Simulation summary

At the DFT-LDA level, Sr5Nb4O15 (space group P-3c1) shows a formation enthalpy of -3.30 eV per atom.

According to MACE-MPA-0 (a learned potential that was trained on PBE), at its own relaxed structure and not DFT's, C15 NdPt₂ has a formation enthalpy of -1.06 eV per atom. Measurements on NdPt2 (Fd-3m) find a formation enthalpy of -293.8 kJ/mol (powder, direct synthesis calorimetry).

According to HSEsol, rhombohedral Sb (space group R-3m) has a bulk modulus K of 44 GPa. Measurements on it find a bulk modulus of 41.1 GPa (298 K).

At the r²SCAN0 level, YNiSb (space group F-43m) shows a unit-cell parameter a of 6.303 Å. Experiment gives it a = 6.312 Å (diffraction).